DFT results

* CuAu-I ordered InGaAs2: r2SCAN volume 25.5 Å³ per atom
* silicon dioxide (SiO2) (I4/mmm, No. 139), +0.5% biaxial strain in the (001) plane: PBE mean electron mass 0.58 electron masses [experiment: SiO2 (amorphous): electron mass 0.5 m_e (film, tunnelling effective mass, thermally grown thin oxide, Fowler-Nordheim tunnelling)]
* platinum(IV) selenide (PtSe2), freestanding sheet, +1% uniaxial strain in its plane, at right angles to a shortest lattice vector: PBEsol energy relative to the unstrained cell 0.775 meV/atom, uniaxial stress, positive in tension 0.668 N/m
* ferroelectric orthorhombic hafnium dioxide, at 9 GPa: PBEsol volume 10.6 Å³ per atom [experiment: HfO2 (P21/c) at ambient pressure: volume 11.53 Å³/atom (diffraction)]
* SiGe (Cm, No. 8), -2.4% uniaxial strain along [010]: PBEsol lattice constant a 20.44 Å, lattice constant b 3.838 Å, lattice constant c 5.603 Å, density 3.954 g/cm³, mean distance to the nearest neighbour 2.375 Å, shortest distance from Ge to its first shell of neighbours 2.384 Å
* CeAgSn (P6_3mc, No. 186): r2SCAN (remark: doubtful) density of states within about 0.2 eV of the Fermi level 1.510 states/eV per atom, spin polarisation near the Fermi level 92.99 %
* Sn5Si7 (P3m1, No. 156): SevenNet-l3i5 (machine-learned potential) volume 26.4 Å³ per atom
* MnFePd3Ni3 (P-4m2, No. 115), +0.5% uniaxial strain along [110]: PBEsol density of states within about 0.2 eV of the Fermi level 0.689 states/eV per atom, spin polarisation near the Fermi level -54.64 %, largest spin moment on one atom 3.676 μB
* Ge7S3Se4 (R3m, No. 160), R3m order with 14% unlike pairs: MACE-MPA-0 (machine-learned potential) energy relative to the R3m order with 29% unlike pairs -0.883 meV/atom
* BaCaHf2O6 (Pmm2, No. 25), at 4 GPa: PET-OMat-S+D3(BJ) (machine-learned potential) volume 13.8 Å³ per atom
* Y2Si2O7 (P21/m): r2SCAN volume 12.9 Å³ per atom [experiment: volume 12.79 Å³/atom (diffraction)]
* ReMoSSe3 (P3m1, No. 156): r2SCAN+rVV10 (remark: doubtful: it includes the strain energy of another functional's geometry) energy of formation -0.49 eV per atom
* MoSeTe (Pm, No. 6), +1.6% biaxial strain in the (001) plane: PBEsol calculated band gap 0.48 eV
* Al2PAs (R3m, No. 160), +0.5% uniaxial strain along [0001]: PBE+D3 calculated smallest direct gap 2.256 eV
* rhombohedral graphite (C) (R-3m), started as C2/m: GFN1-xTB (tight binding) elastic constant C44 1.07 GPa, energy relative to the R-3m (form 1) structure 0.000 meV/atom, Poisson's ratio (Hill average) 0.246 [experiment: C (diamond, Fd-3m): Poisson's ratio 0.07 (CVD)]
* Ba2TiMoO6 (P4/mmm, No. 123): PBE volume 13.4 Å³ per atom